Relaxed structures from a DFT study of interstitial Al in La2O3 (Ia-3)

They can include metastable forms and reference structures, such as a clean host or a free molecule. Learned potentials proposed many of the starting structures, and made any amorphous part.

A periodic cell (AlLa32O48, charge +3), relaxed in r2SCAN with forces of up to 0.16 eV/Å left:
81
Lattice="0 0 -11.3787 0 11.3787 0 11.3787 0 0" pbc="T T T"
La 2.795 3.135 -11.371
O 7.245 4.221 -10.261
O 4.176 1.466 -10.246
O 1.565 7.203 -10.202
O 9.716 9.857 -10.212
O 1.09 4.141 -9.921
O 6.804 7.252 -9.903
O 4.567 9.804 -9.919
O 7.24 1.216 -9.838
O 4.18 4.509 -9.796
O 9.866 6.761 -9.828
O 10.798 1.101 -9.559
O 1.369 10.384 -9.607
La 5.689 2.889 -8.886
La 11.324 8.33 -8.906
Al 0.385 0.001 -8.536
La 3.435 0 -8.536
La 8.723 -0.001 -8.534
La 2.526 5.691 -8.534
La 8.143 5.69 -8.534
La 11.325 3.054 -8.165
La 5.69 8.487 -8.185
O 1.368 0.998 -7.465
O 10.8 10.28 -7.511
O 4.181 6.869 -7.272
O 4.566 1.574 -7.153
O 6.802 4.125 -7.169
O 9.866 4.619 -7.24
O 7.239 10.163 -7.231
O 1.086 7.24 -7.149
O 9.716 1.523 -6.858
O 1.566 4.178 -6.867
O 7.245 7.157 -6.81
O 4.177 9.913 -6.824
La 2.889 2.529 -5.691
La 8.475 3.202 -5.682
La 5.633 5.688 -5.682
La 2.792 8.244 -5.702
La 5.71 0.007 -5.642
La 11.365 5.677 -5.627
La 8.452 8.805 -5.611
La 11.274 0.13 -5.461
O 7.261 1.457 -4.498
O 4.047 4.205 -4.539
O 9.771 7.156 -4.531
O 1.52 9.977 -4.51
O 1.2 1.653 -4.246
O 10.179 4.095 -4.21
O 4.467 7.287 -4.241
O 6.858 9.733 -4.234
O 4.228 1.158 -4.121
O 7.09 4.541 -4.092
O 1.439 6.871 -4.101
O 9.861 10.197 -4.118
La 5.652 2.869 -3.165
La 11.371 8.504 -3.173
La 2.553 0 -2.844
La 8.158 -0.001 -2.843
La 3.137 5.692 -2.846
La 8.809 5.69 -2.845
La 11.374 2.876 -2.517
La 5.652 8.509 -2.524
O 9.864 1.182 -1.575
O 1.441 4.51 -1.591
O 7.091 6.837 -1.595
O 4.227 10.219 -1.568
O 6.86 1.648 -1.455
O 4.466 4.095 -1.453
O 10.179 7.283 -1.481
O 1.198 9.725 -1.445
O 1.52 1.403 -1.18
O 9.772 4.223 -1.159
O 4.046 7.174 -1.152
O 7.259 9.921 -1.191
La 11.272 11.246 -0.229
La 8.456 2.572 -0.079
La 11.366 5.703 -0.063
La 5.63 5.69 -0.009
La 8.479 8.181 -0.01
La 2.886 8.849 -0.001
La 5.709 11.373 -0.049

A periodic cell (AlLa32O48, charge +1), relaxed in r2SCAN with forces of up to 0.11 eV/Å left:
81
Lattice="0 0 -11.3787 0 11.3787 0 11.3787 0 0" pbc="T T T"
La 5.633 5.733 -11.375
La 2.836 8.853 -11.335
O 4.133 1.458 -10.248
O 7.179 4.274 -10.24
O 1.551 7.134 -10.216
O 9.779 9.923 -10.23
O 9.89 2.004 -10.017
O 1.168 4.11 -9.954
O 6.855 7.273 -9.908
O 4.584 9.749 -9.907
O 7.078 1.174 -9.835
O 4.198 4.524 -9.805
O 9.865 6.75 -9.849
O 1.51 10.114 -9.397
La 5.686 2.876 -8.892
La 11.339 8.283 -8.863
La 8.849 0.148 -8.63
La 2.522 5.634 -8.526
La 8.176 5.648 -8.548
La 3.486 11.342 -8.51
Al 0.498 11.241 -8.398
La 11.283 2.899 -8.327
La 5.765 8.493 -8.173
O 10.816 10.133 -7.36
O 9.899 4.574 -7.26
O 4.217 6.856 -7.285
O 7.312 10.199 -7.267
O 1.523 0.769 -7.21
O 6.827 4.11 -7.161
O 4.605 1.568 -7.137
O 1.134 7.183 -7.143
O 1.596 4.121 -6.89
O 9.798 1.503 -6.839
O 7.314 7.15 -6.815
O 4.257 9.881 -6.798
La 2.879 2.473 -5.699
La 8.519 3.191 -5.697
La 0.036 5.613 -5.659
La 5.659 5.694 -5.696
La 2.811 8.247 -5.711
La 8.561 8.849 -5.681
La 5.775 11.367 -5.654
La 11.303 0.123 -5.409
O 4.071 4.199 -4.563
O 9.833 7.157 -4.565
O 7.316 1.445 -4.518
O 1.57 9.95 -4.436
O 4.484 7.288 -4.254
O 6.913 9.704 -4.262
O 1.218 1.662 -4.188
O 10.195 4.09 -4.233
O 4.251 1.123 -4.113
O 7.118 4.538 -4.117
O 1.471 6.864 -4.111
O 9.898 10.155 -4.09
La 5.67 2.841 -3.193
La 0.027 8.512 -3.13
La 3.164 5.687 -2.864
La 8.828 5.728 -2.889
La 2.536 0.006 -2.779
La 8.187 11.352 -2.825
La 11.364 2.887 -2.508
La 5.655 8.518 -2.534
O 9.882 1.187 -1.648
O 1.462 4.533 -1.608
O 7.108 6.855 -1.598
O 4.202 10.187 -1.564
O 6.762 1.509 -1.54
O 4.531 4.118 -1.479
O 10.199 7.277 -1.476
O 1.144 9.816 -1.352
O 9.764 4.285 -1.246
O 4.037 7.183 -1.162
O 7.262 9.889 -1.187
O 1.538 1.469 -1.139
La 8.389 2.651 -0.13
La 11.358 5.65 -0.051
La 11.259 0.086 -0.032
La 2.846 3.154 -0.008
La 8.517 8.196 -0.015
La 5.706 11.359 -0.035

A periodic cell (AlLa32O48, charge +2, atomic moments summing to 0.3 μB), relaxed in r2SCAN with forces of up to 0.13 eV/Å left:
81
Lattice="0 0 -11.3787 0 11.3787 0 11.3787 0 0" pbc="T T T"
La 2.801 3.128 -11.366
La 5.642 5.687 -11.375
La 2.866 8.854 -11.356
O 4.206 1.475 -10.251
O 7.267 4.227 -10.268
O 1.558 7.192 -10.201
O 9.724 9.85 -10.229
O 1.1 4.131 -9.929
O 9.861 6.718 -9.911
O 6.796 7.262 -9.891
O 4.57 9.807 -9.915
O 7.267 1.206 -9.832
O 4.193 4.509 -9.792
O 10.807 1.107 -9.578
O 1.408 10.419 -9.639
La 5.727 2.91 -8.885
La 11.26 8.307 -8.844
Al 0.427 0.031 -8.57
La 3.457 0.017 -8.537
La 2.519 5.699 -8.538
La 8.179 5.758 -8.487
La 8.747 11.346 -8.523
La 11.321 3.054 -8.173
La 5.678 8.486 -8.168
O 1.396 1.038 -7.493
O 10.861 10.336 -7.539
O 4.174 6.859 -7.277
O 4.571 1.602 -7.152
O 6.803 4.134 -7.156
O 9.848 4.574 -7.245
O 1.172 7.243 -7.156
O 7.216 10.179 -7.229
O 1.548 4.188 -6.869
O 9.712 1.511 -6.849
O 4.167 9.922 -6.823
O 7.134 7.15 -6.743
La 2.869 2.533 -5.696
La 8.471 3.196 -5.681
La 5.6 5.673 -5.679
La 11.305 5.75 -5.684
La 2.8 8.243 -5.701
La 8.442 8.73 -5.625
La 5.717 11.375 -5.644
La 11.276 0.121 -5.482
O 7.253 1.459 -4.494
O 4.024 4.193 -4.518
O 9.738 7.148 -4.462
O 1.522 9.973 -4.511
O 1.195 1.641 -4.255
O 10.173 4.104 -4.225
O 4.454 7.277 -4.222
O 6.817 9.768 -4.212
O 4.222 1.161 -4.117
O 7.077 4.531 -4.086
O 1.421 6.875 -4.109
O 9.869 10.196 -4.132
La 5.645 2.866 -3.153
La 11.358 8.502 -3.172
La 8.163 11.366 -2.862
La 3.122 5.693 -2.841
La 8.804 5.674 -2.832
La 2.554 11.372 -2.849
La 11.372 2.88 -2.538
La 5.648 8.504 -2.521
O 9.875 1.173 -1.585
O 1.449 4.492 -1.598
O 7.086 6.831 -1.588
O 4.231 10.224 -1.562
O 10.181 7.283 -1.484
O 1.201 9.72 -1.453
O 6.865 1.641 -1.449
O 4.466 4.096 -1.445
O 1.528 1.4 -1.19
O 9.788 4.208 -1.168
O 7.264 9.919 -1.192
O 4.037 7.172 -1.135
La 11.277 11.234 -0.233
La 8.471 2.573 -0.073
La 11.377 5.711 -0.067
La 8.481 8.163 -0.013
La 5.723 11.368 -0.043

A periodic cell (AlLa64O96, charge +3), relaxed in r2SCAN:
161
Lattice="-11.3787 -11.3787 0 -11.3787 0 -11.3787 0 -11.3787 -11.3787" pbc="T T T"
O -13.011 -12.903 -21.586
O -15.919 -15.518 -21.287
O -18.546 -18.243 -21.185
O -11.922 -10.287 -20.93
La -14.554 -17.111 -19.919
La -13.996 -11.378 -19.912
Al -10.96 -11.379 -19.913
La -17.056 -14.249 -19.594
La -11.394 -8.329 -19.537
O -11.922 -12.47 -18.895
O -9.977 -10.38 -18.843
O -18.508 -15.909 -18.667
O -15.492 -12.597 -18.62
O -18.185 -21.168 -18.531
O -15.893 -18.664 -18.537
O -21.17 -18.579 -18.238
O -15.466 -15.618 -18.21
O -13.009 -9.853 -18.239
La -14.203 -19.593 -17.069
La -17.058 -17.084 -17.078
La -19.885 -14.542 -17.073
La -8.453 -8.847 -17.059
La -22.74 -17.039 -17.027
La -14.304 -13.963 -16.976
La -11.45 -11.249 -16.842
O -15.456 -21.295 -15.884
O -18.66 -18.55 -15.927
O -12.966 -15.605 -15.919
O -9.836 -12.78 -15.898
O -15.472 -9.923 -15.906
O -12.536 -18.661 -15.59
O -18.209 -15.5 -15.605
O -15.894 -13.02 -15.619
O -10.155 -9.724 -15.629
O -12.529 -7.278 -15.603
O -15.603 -18.225 -15.487
O -21.266 -15.911 -15.483
O -9.916 -15.884 -15.479
O -12.874 -12.571 -15.548
O -7.127 -10.207 -15.496
La -17.056 -19.898 -14.558
La -11.361 -14.231 -14.544
La -19.568 -17.069 -14.224
La -13.894 -17.067 -14.224
La -14.549 -11.367 -14.212
La -8.816 -11.373 -14.202
La -3.17 -11.392 -14.235
La -13.894 -5.689 -14.223
La -11.362 -19.904 -13.9
La -17.056 -14.24 -13.889
La -5.689 -14.238 -13.903
La -11.351 -8.509 -13.882
O -9.914 -18.252 -12.965
O -15.603 -15.912 -12.96
O -18.505 -12.55 -12.954
O -7.122 -12.522 -12.959
O -12.805 -10.235 -13.013
O -9.888 -6.844 -12.964
O -12.874 -21.564 -12.896
O -12.536 -15.473 -12.855
O -10.19 -12.964 -12.852
O -15.87 -9.794 -12.857
O -21.532 -13.033 -12.817
O -4.514 -9.739 -12.828
O -6.828 -7.256 -12.843
O -12.528 -4.098 -12.845
O -15.456 -12.841 -12.563
O -12.966 -18.529 -12.528
O -18.659 -15.586 -12.52
O -7.269 -15.605 -12.545
O -4.095 -12.834 -12.541
O -9.76 -9.916 -12.548
O -12.933 -7.154 -12.549
La -2.926 -8.793 -11.47
La -8.552 -19.613 -11.374
La -17.059 -17.053 -11.369
La -11.359 -17.027 -11.4
La -14.204 -14.543 -11.377
La -19.831 -13.911 -11.389
La -8.518 -13.892 -11.376
La -17.002 -11.367 -11.418
La -11.352 -11.382 -11.378
La -5.686 -11.393 -11.387
La -14.187 -8.865 -11.386
La -8.507 -8.212 -11.378
La -11.363 -5.716 -11.422
La -14.253 -3.211 -11.391
O -18.578 -9.91 -10.256
O -9.766 -15.602 -10.214
O -12.936 -12.842 -10.218
O -7.225 -9.915 -10.213
O -15.477 -7.17 -10.239
O -4.091 -7.141 -10.237
O -9.791 -4.178 -10.21
O -10.269 -18.629 -9.915
O -15.894 -15.473 -9.909
O -18.185 -12.965 -9.917
O -6.803 -12.954 -9.916
O -12.511 -9.79 -9.932
O -10.188 -7.259 -9.927
O -12.825 -15.903 -9.802
O -9.887 -12.54 -9.797
O -15.574 -10.223 -9.807
O -4.114 -10.16 -9.826
O -7.132 -6.847 -9.78
O -12.855 -4.614 -9.822
O -9.977 -0.999 -9.604
La -11.356 -14.218 -8.854
La -17.022 -8.512 -8.897
La -5.68 -8.508 -8.852
La -11.395 -3.05 -8.911
La -8.832 -17.044 -8.545
La -19.288 -11.378 -8.535
La -13.867 -11.378 -8.535
La -8.184 -11.379 -8.534
La -8.833 -5.713 -8.523
La -3.177 -5.648 -8.529
La -11.356 -8.538 -8.216
La -5.646 -2.866 -8.172
O -15.573 -12.535 -7.262
O -9.887 -10.216 -7.272
O -12.824 -6.854 -7.266
O -7.169 -4.512 -7.261
O -6.803 -9.803 -7.151
O -4.543 -7.238 -7.16
O -1.475 -6.763 -7.249
O -10.269 -4.127 -7.153
O -10.187 -15.498 -7.143
O -12.511 -12.966 -7.138
O -7.222 -12.841 -6.856
O -12.935 -9.913 -6.851
O -9.766 -7.155 -6.854
O -4.099 -4.209 -6.831
O -7.201 -1.467 -6.814
La -14.188 -13.891 -5.684
La -17.002 -11.388 -5.653
La -11.352 -11.373 -5.692
La -5.685 -11.364 -5.68
La -8.517 -8.864 -5.692
La -2.876 -8.166 -5.679
La -11.359 -5.729 -5.668
La -5.705 -5.67 -5.668
La -8.553 -3.141 -5.691
O -9.761 -12.841 -4.521
O -7.271 -7.15 -4.523
O -1.554 -4.223 -4.52
O -10.191 -9.792 -4.216
O -6.877 -4.075 -4.233
O -4.492 -1.584 -4.213
O -12.805 -12.521 -4.056
O -7.123 -10.234 -4.11
O -4.236 -6.836 -4.092
La -11.35 -14.246 -3.186
La -5.688 -8.518 -3.166
La -8.817 -11.383 -2.865
La -8.206 -5.689 -2.845
O -4.236 -4.542 -1.599
O -6.875 -7.301 -1.456
O -9.835 -9.976 -1.169
La -11.449 -11.509 -0.226
La -5.704 -5.707 -0.019

A periodic cell (AlLa64O96, charge +1), relaxed in r2SCAN:
161
Lattice="-11.3787 -11.3787 0 -11.3787 0 -11.3787 0 -11.3787 -11.3787" pbc="T T T"
O -12.956 -12.827 -21.598
O -15.895 -15.497 -21.283
O -18.507 -18.235 -21.17
La -13.893 -11.219 -20
La -14.55 -17.096 -19.904
Al -10.862 -11.492 -19.783
La -11.454 -8.471 -19.693
La -17.028 -14.221 -19.577
O -11.917 -12.604 -18.752
O -18.499 -15.903 -18.655
O -15.46 -12.542 -18.646
O -9.844 -10.58 -18.596
O -18.142 -21.167 -18.515
O -15.89 -18.645 -18.531
O -21.156 -18.604 -18.26
O -15.443 -15.591 -18.199
O -12.943 -9.871 -18.205
La -14.209 -19.593 -17.065
La -17.058 -17.069 -17.069
La -19.891 -14.552 -17.061
La -17.037 -11.374 -17.074
La -8.484 -8.877 -17.074
La -14.235 -13.894 -17.046
La -11.339 -5.72 -17.05
La -11.434 -11.253 -16.795
O -15.438 -21.302 -15.887
O -18.66 -18.548 -15.933
O -12.944 -15.589 -15.946
O -15.458 -9.932 -15.899
O -9.803 -12.813 -15.844
O -12.544 -18.652 -15.608
O -18.215 -15.497 -15.599
O -15.872 -13.025 -15.633
O -10.139 -9.722 -15.571
O -12.52 -7.292 -15.59
O -15.603 -18.229 -15.49
O -21.267 -15.911 -15.471
O -9.898 -15.904 -15.485
O -12.865 -12.587 -15.484
O -7.122 -10.23 -15.49
La -17.064 -19.917 -14.559
La -11.348 -14.246 -14.534
La -19.572 -17.073 -14.226
La -13.909 -17.034 -14.248
La -14.55 -11.385 -14.207
La -8.805 -11.389 -14.183
La -3.16 -11.4 -14.198
La -13.876 -5.694 -14.22
La -11.38 -19.884 -13.898
La -17.081 -14.228 -13.89
La -5.679 -14.242 -13.893
La -11.354 -8.524 -13.866
O -12.868 -21.544 -12.978
O -9.899 -18.227 -12.966
O -15.63 -15.901 -12.962
O -7.142 -12.572 -12.956
O -12.813 -10.249 -12.992
O -9.894 -6.856 -12.961
O -18.533 -12.541 -12.931
O -4.615 -9.862 -12.893
O -12.538 -15.47 -12.848
O -10.194 -12.98 -12.823
O -15.87 -9.803 -12.844
O -6.827 -7.257 -12.841
O -12.52 -4.12 -12.832
O -21.599 -12.935 -12.733
O -12.971 -18.462 -12.602
O -15.471 -12.851 -12.56
O -18.703 -15.561 -12.524
O -7.255 -15.624 -12.535
O -4.099 -12.864 -12.522
O -9.774 -9.93 -12.527
O -12.944 -7.171 -12.539
La -2.984 -8.72 -11.49
La -11.485 -22.654 -11.401
La -8.521 -19.599 -11.371
La -11.373 -17.069 -11.391
La -14.21 -14.559 -11.373
La -8.52 -13.922 -11.358
La -17.012 -11.381 -11.404
La -11.352 -11.404 -11.37
La -5.693 -11.398 -11.372
La -14.187 -8.879 -11.373
La -8.514 -8.222 -11.373
La -17.055 -5.697 -11.382
La -11.366 -5.732 -11.403
La -5.723 -5.647 -11.356
La -14.219 -3.181 -11.383
La -19.901 -13.881 -11.341
O -9.785 -15.62 -10.21
O -12.949 -12.859 -10.21
O -18.56 -9.911 -10.244
O -7.297 -9.93 -10.201
O -15.455 -7.169 -10.224
O -4.189 -7.095 -10.217
O -9.8 -4.236 -10.214
O -1.483 -9.37 -9.991
O -10.193 -18.636 -9.934
O -15.886 -15.478 -9.905
O -18.151 -12.985 -9.915
O -6.839 -12.988 -9.893
O -12.511 -9.808 -9.918
O -10.206 -7.291 -9.915
O -12.833 -15.928 -9.803
O -9.904 -12.563 -9.778
O -15.569 -10.234 -9.793
O -4.295 -10.197 -9.816
O -7.169 -6.853 -9.791
O -12.866 -4.616 -9.829
O -9.846 -1.24 -9.399
La -11.365 -14.249 -8.852
La -17.01 -8.512 -8.883
La -5.709 -8.529 -8.852
La -11.388 -3.072 -8.868
La -8.84 -17.082 -8.532
La -19.251 -11.402 -8.502
La -13.864 -11.395 -8.521
La -8.196 -11.399 -8.52
La -8.841 -5.733 -8.513
La -3.169 -5.706 -8.537
La -11.358 -8.558 -8.198
La -5.622 -2.889 -8.164
O -15.554 -12.555 -7.253
O -9.897 -10.243 -7.251
O -12.818 -6.857 -7.275
O -7.155 -4.537 -7.263
O -1.468 -6.81 -7.247
O -10.188 -15.512 -7.138
O -12.5 -12.977 -7.132
O -6.827 -9.816 -7.135
O -4.533 -7.28 -7.146
O -10.24 -4.174 -7.144
O -7.216 -12.849 -6.835
O -12.938 -9.926 -6.836
O -9.766 -7.188 -6.84
O -4.078 -4.246 -6.828
O -7.148 -1.499 -6.79
La -14.169 -13.918 -5.668
La -11.359 -11.389 -5.664
La -8.514 -8.891 -5.671
La -2.838 -8.184 -5.683
La -11.354 -5.734 -5.664
La -5.692 -5.694 -5.677
La -8.548 -3.146 -5.7
La -16.985 -11.402 -5.634
O -9.761 -12.848 -4.481
O -7.259 -7.167 -4.52
O -1.534 -4.242 -4.51
O -10.202 -9.795 -4.203
O -6.866 -4.09 -4.239
O -4.481 -1.612 -4.206
O -12.806 -12.561 -4.073
O -7.122 -10.25 -4.088
O -4.221 -6.844 -4.093
La -5.674 -8.537 -3.166
La -11.346 -14.231 -3.135
La -8.862 -11.371 -2.805
La -8.191 -5.695 -2.843
O -4.211 -4.538 -1.583
O -6.833 -7.287 -1.46
O -9.827 -9.907 -1.133

A periodic cell (AlLa32O48, charge +1), relaxed in r2SCAN with forces of up to 0.11 eV/Å left:
81
Lattice="0 0 -11.3787 0 11.3787 0 11.3787 0 0" pbc="T T T"
La 8.508 2.529 -11.369
La 0.035 5.704 -11.357
La 8.546 8.225 -11.369
La 5.686 0.045 -11.346
O 4.069 1.488 -10.219
O 7.224 4.222 -10.174
O 1.589 7.157 -10.225
O 9.791 9.91 -10.221
O 4.185 4.571 -10.001
O 6.811 7.273 -9.96
O 10.184 1.577 -9.928
O 1.162 4.085 -9.913
O 4.541 9.769 -9.914
O 7.14 1.173 -9.795
O 9.892 6.841 -9.776
O 1.451 10.204 -9.822
La 5.55 2.852 -8.911
La 0.012 8.528 -8.87
La 8.843 0.014 -8.558
La 8.141 5.728 -8.551
La 3.171 11.322 -8.555
La 2.467 5.567 -8.547
La 11.299 2.847 -8.209
La 5.705 8.507 -8.204
O 1.467 1.18 -7.314
O 9.754 4.508 -7.279
O 7.123 10.214 -7.315
O 4.555 1.397 -7.197
O 1.202 7.241 -7.178
O 10.283 9.853 -7.174
O 4.481 6.53 -6.956
O 6.515 4.441 -6.895
O 7.425 7.3 -6.883
O 4.096 9.774 -6.893
O 9.749 1.484 -6.839
O 1.376 4.204 -6.828
Al 4.687 4.704 -6.696
La 2.833 2.487 -5.835
La 0.03 0.05 -5.697
La 8.488 3.193 -5.673
La 11.297 5.703 -5.729
La 2.829 8.157 -5.674
La 8.635 9 -5.711
La 5.651 11.315 -5.697
La 6.284 6.301 -5.098
O 4.42 4.501 -4.871
O 7.257 1.436 -4.57
O 1.607 9.905 -4.559
O 9.7 7.174 -4.52
O 10.196 4.086 -4.256
O 4.206 1.22 -4.16
O 1.157 1.604 -4.241
O 6.864 9.718 -4.225
O 1.42 6.83 -4.127
O 4.498 7.442 -4.1
O 9.957 10.277 -4.091
O 7.282 4.516 -3.956
La 5.707 2.848 -3.244
La 0.011 8.563 -3.173
La 2.514 0.028 -2.873
La 3.176 5.725 -2.894
La 8.21 0.028 -2.836
La 8.981 5.691 -2.746
La 11.373 2.838 -2.537
La 5.671 8.651 -2.399
O 7.155 6.879 -1.677
O 9.892 1.175 -1.586
O 4.488 4.117 -1.627
O 1.467 4.556 -1.633
O 6.823 1.622 -1.494
O 1.16 9.811 -1.49
O 4.209 10.3 -1.547
O 10.259 7.311 -1.425
O 1.561 1.469 -1.195
O 4.065 7.141 -1.183
O 9.832 4.225 -1.099
O 7.293 9.974 -1.122
La 2.829 3.187 -0.08
La 5.685 5.667 -0.083
La 11.367 0.005 -0.014
La 2.822 8.863 -0.007

A periodic cell (AlLa32O48, charge +3), relaxed in HSE06 with forces of up to 0.18 eV/Å left:
81
Lattice="0 0 -11.3787 0 11.3787 0 11.3787 0 0" pbc="T T T"
La 2.802 3.145 -11.369
O 7.239 4.225 -10.259
O 4.181 1.472 -10.242
O 1.565 7.204 -10.208
O 9.726 9.857 -10.219
O 1.093 4.138 -9.92
O 6.804 7.251 -9.9
O 4.556 9.797 -9.916
O 7.257 1.218 -9.845
O 4.18 4.519 -9.796
O 9.869 6.773 -9.827
O 1.376 10.385 -9.603
O 10.809 1.097 -9.55
La 5.694 2.894 -8.897
La 11.338 8.334 -8.914
Al 0.389 0 -8.535
La 3.437 0.001 -8.535
La 2.512 5.689 -8.535
La 8.143 5.69 -8.536
La 8.748 11.377 -8.536
La 11.337 3.046 -8.155
La 5.694 8.486 -8.171
O 1.375 0.995 -7.467
O 10.81 10.282 -7.52
O 4.179 6.861 -7.276
O 4.558 1.581 -7.152
O 6.805 4.128 -7.167
O 9.868 4.607 -7.242
O 7.257 10.162 -7.225
O 1.095 7.243 -7.15
O 9.725 1.521 -6.853
O 1.564 4.176 -6.862
O 7.239 7.153 -6.81
O 4.179 9.908 -6.829
La 5.697 0.005 -5.653
La 2.883 2.527 -5.68
La 8.482 3.198 -5.68
La 5.631 5.691 -5.682
La 2.805 8.233 -5.698
La 11.358 5.691 -5.635
La 8.412 8.797 -5.58
La 11.287 0.117 -5.476
O 7.246 1.454 -4.5
O 4.049 4.201 -4.543
O 9.768 7.158 -4.527
O 1.525 9.965 -4.499
O 1.192 1.646 -4.25
O 10.181 4.107 -4.212
O 4.47 7.278 -4.233
O 6.84 9.75 -4.222
O 4.228 1.164 -4.121
O 7.094 4.543 -4.102
O 1.438 6.869 -4.103
O 9.861 10.196 -4.134
La 5.653 2.88 -3.169
La 11.368 8.498 -3.177
La 2.548 0 -2.847
La 8.161 0.001 -2.847
La 3.143 5.69 -2.846
La 8.814 5.689 -2.844
La 11.366 2.879 -2.514
La 5.649 8.502 -2.518
O 9.86 1.181 -1.557
O 1.438 4.509 -1.59
O 7.093 6.84 -1.593
O 4.226 10.218 -1.569
O 6.839 1.628 -1.467
O 4.467 4.101 -1.456
O 10.179 7.274 -1.478
O 1.191 9.734 -1.441
O 1.526 1.414 -1.193
O 9.77 4.221 -1.162
O 7.249 9.927 -1.193
O 4.049 7.176 -1.147
La 11.288 11.263 -0.214
La 8.413 2.584 -0.112
La 11.359 5.69 -0.057
La 5.635 5.69 -0.011
La 8.478 8.18 -0.01
La 2.884 8.853 -0.014
La 5.698 11.369 -0.036

A periodic cell (AlLa32O48, charge +1), relaxed in HSE06 with forces of up to 0.12 eV/Å left:
81
Lattice="0 0 -11.3787 0 11.3787 0 11.3787 0 0" pbc="T T T"
La 2.84 8.859 -11.343
O 4.14 1.464 -10.249
O 7.181 4.273 -10.239
O 1.554 7.136 -10.22
O 9.779 9.924 -10.239
O 9.885 2.002 -10.011
O 1.163 4.115 -9.95
O 6.851 7.271 -9.905
O 4.582 9.753 -9.91
O 7.083 1.173 -9.828
O 4.197 4.526 -9.81
O 9.869 6.752 -9.849
O 1.518 10.117 -9.399
La 5.687 2.876 -8.896
La 11.351 8.289 -8.874
La 8.862 0.142 -8.63
La 2.519 5.633 -8.526
La 8.17 5.652 -8.544
La 3.488 11.344 -8.511
Al 0.5 11.251 -8.412
La 11.284 2.89 -8.325
La 5.759 8.498 -8.166
O 10.831 10.135 -7.376
O 9.895 4.569 -7.265
O 4.218 6.85 -7.278
O 7.316 10.198 -7.257
O 1.525 0.765 -7.213
O 6.83 4.111 -7.164
O 4.596 1.572 -7.135
O 1.138 7.18 -7.148
O 1.589 4.123 -6.89
O 9.801 1.503 -6.838
O 7.297 7.152 -6.815
O 4.258 9.878 -6.796
La 2.875 2.474 -5.694
La 8.523 3.194 -5.698
La 0.024 5.624 -5.666
La 5.66 5.684 -5.693
La 2.817 8.232 -5.709
La 8.529 8.85 -5.66
La 5.766 11.373 -5.655
La 11.309 0.107 -5.423
O 4.071 4.195 -4.562
O 9.825 7.16 -4.561
O 7.306 1.449 -4.518
O 1.571 9.937 -4.428
O 6.897 9.717 -4.251
O 1.212 1.652 -4.193
O 10.199 4.095 -4.236
O 4.49 7.281 -4.25
O 4.247 1.132 -4.111
O 7.125 4.536 -4.118
O 1.474 6.858 -4.114
O 9.892 10.153 -4.094
La 5.672 2.846 -3.195
La 0.026 8.506 -3.141
La 3.173 5.687 -2.862
La 8.838 5.722 -2.886
La 2.532 -0.001 -2.783
La 8.179 11.362 -2.822
La 11.366 2.888 -2.507
La 5.656 8.518 -2.522
O 9.886 1.186 -1.641
O 1.465 4.531 -1.609
O 7.112 6.858 -1.599
O 4.201 10.187 -1.564
O 6.766 1.516 -1.537
O 4.526 4.118 -1.478
O 10.198 7.276 -1.478
O 1.146 9.817 -1.351
O 9.77 4.281 -1.245
O 4.041 7.185 -1.159
O 7.259 9.892 -1.185
O 1.537 1.468 -1.145
La 8.394 2.646 -0.124
La 11.361 5.652 -0.057
La 11.263 0.088 -0.029
La 2.84 3.157 -0.004
La 5.639 5.729 -0.001
La 8.517 8.192 -0.013
La 5.708 11.365 -0.033

A periodic cell (AlLa32O48, charge +2, net moment 1 μB), relaxed in HSE06:
81
Lattice="0 0 -11.3787 0 11.3787 0 11.3787 0 0" pbc="T T T"
La 2.811 3.144 -11.368
La 5.643 5.692 -11.375
La 2.862 8.851 -11.369
O 4.21 1.476 -10.253
O 7.257 4.229 -10.265
O 1.551 7.193 -10.199
O 9.742 9.852 -10.236
O 1.105 4.13 -9.926
O 9.867 6.724 -9.912
O 6.804 7.26 -9.888
O 4.558 9.804 -9.917
O 7.281 1.206 -9.833
O 4.198 4.515 -9.795
O 10.813 1.11 -9.568
O 1.412 10.426 -9.638
La 5.725 2.909 -8.893
La 11.256 8.31 -8.844
Al 0.428 0.031 -8.569
La 3.455 0.02 -8.537
La 2.516 5.696 -8.537
La 8.185 5.772 -8.48
La 8.766 11.338 -8.521
La 11.339 3.048 -8.161
La 5.686 8.489 -8.166
O 1.4 1.034 -7.492
O 10.871 10.332 -7.547
O 9.851 4.561 -7.253
O 4.179 6.859 -7.274
O 4.565 1.6 -7.15
O 6.816 4.135 -7.164
O 1.185 7.246 -7.16
O 7.226 10.178 -7.216
O 1.547 4.191 -6.863
O 9.718 1.505 -6.842
O 4.174 9.916 -6.826
O 7.125 7.149 -6.739
La 2.872 2.535 -5.689
La 8.48 3.193 -5.679
La 5.603 5.66 -5.683
La 11.288 5.771 -5.698
La 2.805 8.234 -5.693
La 5.708 0 -5.637
La 8.428 8.722 -5.619
La 11.282 0.099 -5.49
O 7.247 1.456 -4.493
O 4.02 4.191 -4.517
O 9.727 7.151 -4.451
O 1.526 9.964 -4.501
O 1.187 1.636 -4.266
O 10.174 4.116 -4.225
O 4.461 7.265 -4.219
O 6.813 9.769 -4.211
O 4.213 1.166 -4.116
O 7.08 4.528 -4.089
O 1.415 6.873 -4.113
O 9.862 10.191 -4.141
La 5.645 2.868 -3.167
La 11.36 8.496 -3.175
La 2.545 11.372 -2.851
La 8.153 11.365 -2.863
La 3.126 5.697 -2.839
La 8.809 5.667 -2.83
La 11.367 2.882 -2.534
La 5.642 8.51 -2.516
O 9.867 1.175 -1.574
O 1.449 4.49 -1.601
O 7.088 6.84 -1.585
O 4.223 10.224 -1.558
O 6.844 1.63 -1.46
O 4.473 4.104 -1.452
O 10.182 7.273 -1.481
O 1.19 9.729 -1.443
O 1.538 1.415 -1.204
O 9.784 4.2 -1.168
O 7.256 9.919 -1.195
O 4.04 7.178 -1.133
La 11.289 11.262 -0.223
La 8.429 2.576 -0.099
La 11.373 5.698 -0.063
La 8.488 8.168 -0.007
La 5.718 11.363 -0.04
